DFT results

Formula  Symmetry  Case  Method  Remark  max. atomic spin moment ms [Bohr magnetons]  measured
NaCoF₆  R3̄  -  r2SCAN+rVV10  -  1.397  -
NiNb₂O₆  C2/m  -  DFT-HSE06  -  1.766  -
CaCoOS  Cmc21  +1.5% shear strain between [010] and [100]  vdW-DF-cx  -  2.089  unstrained CaCoOS (P63mc): ordered moment 2.72 μB (for Co, 8 K, neutron powder diffraction)
YbNi4Zn  F-43m  -  BEEF-vdW  4f moments left out  0.144  -